Simulation summary

G0W0 with spin-orbit coupling predicts that anatase-type SnO2 (space group I41/amd) has a calculated band gap of 3.93 eV. Measurements on SnO2 (P42/mnm) find a band gap of 3.3 eV (powder, diffuse-reflectance absorption edge).